Simulation summary

Ga$_{2}$TeSe in No. 160 / MACE-MPA-0+D3(BJ) (machine-learned potential) / heat of formation -0.45 eV per atom
tetragonal BaTiO3 in P4mm / DFT (r2SCAN) / heat of formation -3.41 eV per atom; vs experimental value: formation enthalpy -1660 kJ/mol (298 K, Barin's thermochemical tables)
CaC$_{2}$ in No. 139 / PET-OMat-S (machine-learned potential) / heat of formation -0.08 eV per atom; vs experimental value: formation enthalpy -62.7 kJ/mol (298 K)
RhW in No. 187 / SevenNet-0 (machine-learned potential) / heat of formation -0.22 eV per atom
TaNb2WGe4 in R3m / PET-OMAD-S (machine-learned potential) / heat of formation 0.11 eV per atom
TaFeBa$_{2}$O$_{6}$ in No. 123 / DFT (PBEsol) (remark: not the ground state) / heat of formation -2.69 eV per atom
NbFeSr$_{2}$O$_{6}$ in No. 123 / LAK (remark: doubtful: it includes the strain energy of another functional's geometry) / heat of formation -2.85 eV per atom
LiNa$_{3}$Br$_{4}$ in No. 215 / MS2 / heat of formation -1.66 eV per atom
TiSiO4 in P63mc / r2SCAN+rVV10 / heat of formation -3.09 eV per atom
MoReS$_{4}$, sheet / DFT (LDA) / heat of formation -0.79 eV per atom
TaSTe in No. 160 / PBE+D3(BJ) / heat of formation -0.72 eV per atom
Ag2FCl in P4/mmm / MS2 (remark: doubtful: it includes the strain energy of another functional's geometry) / heat of formation -0.53 eV per atom
AlNi$_{2}$W in No. 225 / DFT (PBEsol) / heat of formation -0.16 eV per atom
MoVO$_{5}$ in No. 107 / DFT (PBE) / heat of formation -1.99 eV per atom
Cd$_{5}$STe$_{4}$ in No. 160 / DFT (PBE) / heat of formation -0.46 eV per atom
TaN in No. 194 / DFT (PBEsol) / heat of formation -1.15 eV per atom; vs experimental value: TaN (phase not stated): formation enthalpy -252 kJ/mol (298 K)
Zn$_{3}$Se$_{2}$S in No. 44 / PET-OMAD-S (machine-learned potential) / heat of formation -0.72 eV per atom
Hg$_{2}$Mg$_{2}$SeTe$_{3}$ in No. 6 / SevenNet-0 (machine-learned potential) / heat of formation -0.56 eV per atom
GaB$_{3}$As$_{4}$ in No. 160 / PET-OMat-S (machine-learned potential) / heat of formation 0.07 eV per atom
Ga$_{4}$Sb$_{3}$P in No. 215 / DFT (LDA) / heat of formation -0.17 eV per atom
WVHfC$_{2}$ in No. 160 / DFT (PBEsol) / heat of formation -0.48 eV per atom
Fe$_{2}$Li$_{2}$CS in No. 99 / MACE-MPA-0 (machine-learned potential) / heat of formation -0.33 eV per atom
TiMg$_{4}$SiO$_{8}$ in No. 216 / DFT (LDA) (remark: doubtful: it includes the strain energy of another functional's geometry) / heat of formation -3.18 eV per atom
Al$_{4}$Ru$_{3}$Ti$_{7}$ in No. 99 / MACE-MPA-0 (machine-learned potential) / heat of formation -0.50 eV per atom
Cd$_{2}$STe in No. 123 / LAK (remark: doubtful: it includes the strain energy of another functional's geometry) / heat of formation -0.45 eV per atom
Ga$_{3}$Te$_{2}$S in No. 164 / SevenNet-l3i5 (machine-learned potential) / heat of formation -0.24 eV per atom
Ag$_{3}$EuCa$_{5}$Si$_{5}$ in No. 8 / PBE+U / heat of formation -0.46 eV per atom
Zn$_{2}$Si$_{2}$S$_{3}$Te$_{3}$ in No. 12 / rev-vdW-DF2 / heat of formation -0.27 eV per atom
Si2C3 in R3m / PET-MAD-S 1.6 (machine-learned potential) (remark: doubtful: it includes the strain energy of another functional's geometry) / heat of formation 0.41 eV per atom
GaSiGe$_{2}$ in No. 1, ordered P1 structure with 50% unlike-atom pairs / DFT (LDA) / heat of formation 0.17 eV per atom
InGa4P2Sb3 in R3m / r2SCAN+rVV10 (remark: doubtful: it includes the strain energy of another functional's geometry) / heat of formation -0.25 eV per atom
Ga$_{3}$InZn$_{2}$O$_{8}$ in No. 166 / DFT (LDA) / heat of formation -2.07 eV per atom